First-principles data

| Formula | Symmetry | System | Method | Remark | Highest-frequency Γ mode without LO–TO splitting [1/cm] | observed |
|---|---|---|---|---|---|---|
| orthorhombic Rb2PtSe2 | Immm | using the Rb2PtS2 cell parameters | PBEsol | without LO-TO splitting | 245 | - |
| monoclinic SrCa3Ge4 | Cm | +2% axial strain along [100] at fixed cross-section | PBEsol | without LO-TO splitting | 211 | - |
| La2PdCu | Amm2 | - | PET-OMAD-S (machine-learned potential) | doubtful: it relaxed to a cell whose proportions differ from the given one's by over 8%; without LO-TO splitting | 163 | - |
| Ga2PAs | R-3m | - | PBEsol | without LO-TO splitting | 371 | - |
| CaRh2GaSi | I4mm | at 10 GPa | PET-OMat-S (machine-learned potential) | without LO-TO splitting | 397 | - |
| orthorhombic SnHfO4 | Pmmm | using the SnGeO4 cell parameters | PBEsol | without LO-TO splitting | 932 | - |
| rhombohedral Ba2PBr | R-3m | using the Ba2PCl cell parameters | PBEsol | without LO-TO splitting | 218 | - |
| orthorhombic HfNb2C2 | Immm | - | PBEsol | without LO-TO splitting | 643 | - |
| rhombohedral NiB4 | R-3m | biaxially strained by +1% in the (0001) plane | MACE-MPA-0 (machine-learned potential) | without LO-TO splitting | 734 | - |
| orthorhombic SnCdSeTe | Pmc21 | using the SnGeSeTe cell parameters | r²SCAN+rVV10 | without LO-TO splitting | 168 | - |
| CrB-type niobium monoboride | - | under +1.5% shear between [001] and [010] | PET-OMAD-S (machine-learned potential) | without LO-TO splitting | 593 | - |
| cubic Re6AlGe | Pm-3 | - | r²SCAN | without LO-TO splitting | 347 | - |
| In4SSeTe4 | Pm | - | r²SCAN+D3(BJ) | without LO-TO splitting | 256 | - |
| CdZn2SeTe2 | P2 | +1.2% uniaxial strain along [010] | HSE06 | without LO-TO splitting | 198 | - |
| hexagonal molybdenum mononitride (MoN) | P63/mmc | biaxially strained by -1.2% in the (10-10) plane | HSE06 | without LO-TO splitting | 658 | - |
| BaLu2Ag3 | P4/mmm | - | HSE06 | without LO-TO splitting | 110 | - |
| hexagonal diamond Si | P63/mmc | +2% biaxial strain in the (11-20) plane | HSE06 | without LO-TO splitting | 513 | unstrained Si (4-layer polytype, P63/mmc): highest zone-centre phonon 516 cm⁻¹ (powder, Raman at room temperature) |
| trigonal YSc2In3N6 | P-3m1 | - | PET-OMat-S (machine-learned potential) | without LO-TO splitting | 588 | - |
| monoclinic Mg4InGaSb2N8 | Pm | - | r²SCAN | without LO-TO splitting | 726 | - |
| orthorhombic stannous selenide | Pnma | - | r²SCAN+rVV10 | without LO-TO splitting | 194 | - |
| trigonal CaLaCu2As2 | P-3m1 | using the CaLaPd2As2 cell parameters | r²SCAN | without LO-TO splitting | 195 | - |
| N | P63/mmc | at 1 GPa | rev-vdW-DF2 | without LO-TO splitting | 2343 | N2 (Pa-3) at ambient pressure: highest zone-centre phonon 2328 cm⁻¹ (Raman) |
| rhombohedral RbReCl6 | R-3 | - | PBEsol | without LO-TO splitting | 374 | - |
| Ti3W2Al | P4/mmm | - | PBEsol | without LO-TO splitting | 318 | - |